Calculated properties

GGA-PBEsol predicts that B2 ScMg has a mean atomic volume of 22.6 Å^3/atom.

r²SCAN gives CsNb3S6 (cesium niobium sulfide) in P-62m, No. 189 a mean atomic volume of 26.3 Å^3/atom.

HSE predicts that In2GeSiO6 in P-31c, No. 163 has a mean atomic volume of 14.0 Å^3/atom.

r2SCAN+rVV10 gives AgC2N3 in P3121, No. 152 a mean atomic volume of 13.3 Å^3/atom. As measured, AgC2N3 (Pnma) has a volume of 14.53 Å³/atom (diffraction).